Calculated properties

1. Mg1 Pb1 Sn2 Te4 (#10): WC bulk modulus B 48 GPa
2. Bi1 Cl6 In1 Li2 (#148): MACE-MPA-0 (machine-learned potential) (remark: without LO-TO splitting) ω_max(Γ) 283 1/cm
3. Co5 Ni1 Se8 (#216): r2SCAN volume 16.8 Å^3/atom
4. Cr2 N1 Pt1 W1 (#123): WC net magnetization 0.00 μB per atom
5. Ag2 Ba1 S3 Se1 Si1 (#4): vdW-DF-C09 orientationally averaged effective hole mass (harmonic average) 0.511 mₑ
6. Fe3 Ni7 Pd1 Pt1 (#47), under +3.6% shear between [010] and [001]: SevenNet-l3i5 (machine-learned potential) E(ε) − E(0) 4.862 meV per atom, shearing stress (τ) 3.665 GPa
7. N6 Sr1 (#11), +0.5% uniaxial deformation along [100]: r2SCAN d_max from Sr to its first coordination shell 2.957 Å, mean transverse normal strain -0.133 %
8. In2 S1 Se1 (#164): LDA electron effective mass m* 0.09 mₑ
9. Cl6 In1 Na2 Sc1 (#146): r2SCAN (remark: doubtful) electron effective mass m* 5.54 mₑ
10. Sb4 Te3 (#166), -4.5% uniaxial deformation along [112̄0], cell otherwise fixed: r2SCAN E(ε) − E(0) 17.03 meV per atom, σ (uniaxial, tension positive) -3.722 GPa
11. Cu2 Hg2 S3 Te1 (#8): SCAN (remark: doubtful: it includes the strain energy of another functional's geometry) enthalpy of formation -0.19 eV atom⁻¹
12. Co1 Sn4 (#125), biaxially strained by +1% in the (001) plane: PBEsol+DMFT max. long-lived d moment (PM state) 0.117 μ_B, largest instantaneous d-electron local moment 1.368 μ_B, effective mass enhancement 1.206
13. Al3 Co1 Cu8 Ti4 (#123), at 8 gigapascals: PBEsol+SOC mean density of states in a window of roughly ±0.4 eV centred on EF 0.784 states/eV per atom, maximum atom-resolved spin moment 1.218 μ_B, largest magnitude of the atomic orbital moment μL 0.093 μ_B
14. S1 Sc2 Te2 (#166): optB88-vdW (remark: doubtful: it includes the strain energy of another functional's geometry) enthalpy of formation -1.55 eV atom⁻¹
15. F1 K1 O3 Si1 Sr1 (#187): SevenNet-0 (machine-learned potential) volume 19.0 Å^3/atom
16. paramelaconite (Cu₄O₃): WC calculated VBM–CBM gap 0.00 eV [lab value: Cu4O3 (I41/amd): band gap 1.34 eV (film, UV-visible transmission)]